First-principles data

Ba2BiGaO6 (Fm-3m)
functional: r2SCAN meta-GGA
volume per atom: 13.9 Å3/atom

TiMo2In (P4/nmm)
functional: r2SCAN meta-GGA
volume per atom: 17.9 Å3/atom

Zr4AgHg3 (I4/mmm)
functional: r2SCAN meta-GGA
volume per atom: 21.0 Å3/atom

LiBaSb (P63/mmc)
functional: r2SCAN+rVV10
volume per atom: 31.6 Å3/atom
observed: volume = 31.22 Å³/atom (293 K, diffraction)

Nb3Mn2Si3 (Cmcm)
functional: r2SCAN meta-GGA
volume per atom: 14.6 Å3/atom

Cs4Cd6S9 (P1)
functional: r2SCAN meta-GGA
volume per atom: 30.0 Å3/atom

Ge
functional: r2SCAN meta-GGA
volume per atom: 22.8 Å3/atom
observed: volume = 22.64 Å³/atom (298 K, diffraction)

GeS2 (Ibam)
functional: r2SCAN meta-GGA
volume per atom: 28.3 Å3/atom
observed: GeS2 (I-42d): volume = 22.88 Å³/atom (diffraction)

Cs3SbO4 (Pmmn)
functional: r2SCAN meta-GGA
volume per atom: 25.5 Å3/atom

Re3B4 (P-3m1)
functional: r2SCAN meta-GGA
volume per atom: 9.9 Å3/atom

CsGaTiO4 (Pna21)
functional: r2SCAN meta-GGA
volume per atom: 18.8 Å3/atom

ThMo6Se6S2 (R-3)
functional: r2SCAN+rVV10
volume per atom: 19.9 Å3/atom

K4Li3Tl2Ga3F18 (P-3m1)
functional: r2SCAN meta-GGA
volume per atom: 13.2 Å3/atom

In7Ga16SbN24 (Pm)
functional: HSE06 hybrid DFT
volume per atom: 12.7 Å3/atom

Ba3Sb2O8 (R-3m)
functional: r2SCAN meta-GGA
volume per atom: 17.6 Å3/atom

Bi2O2Se (I4/mmm)
functional: r2SCAN+rVV10
volume per atom: 18.3 Å3/atom
observed: volume = 18.49 Å³/atom (diffraction)

beta-Mg3As2 (P-3m1)
functional: r2SCAN meta-GGA
volume per atom: 21.2 Å3/atom
observed: Mg3As2 (Pn-3m): volume = 22.70 Å³/atom (diffraction)

Pb2P2S6 (P21/c)
functional: r2SCAN meta-GGA
volume per atom: 23.9 Å3/atom

HfTa3Ir4Ge4 (P-43m), no spin
functional: r2SCAN meta-GGA
volume per atom: 18.1 Å3/atom

KTaO2 (P63/mmc)
functional: r2SCAN meta-GGA
volume per atom: 12.5 Å3/atom

Rb3Mg2Cl7 (I4/mmm)
functional: r2SCAN meta-GGA
volume per atom: 27.3 Å3/atom

Nb3HC2O (P-3m1)
functional: r2SCAN meta-GGA
volume per atom: 10.9 Å3/atom

Ba3Ni2PdO9 (P63/mmc)
functional: r2SCAN+U
volume per atom: 13.8 Å3/atom

In3AsSe3 (Pm)
functional: r2SCAN+rVV10
volume per atom: 29.1 Å3/atom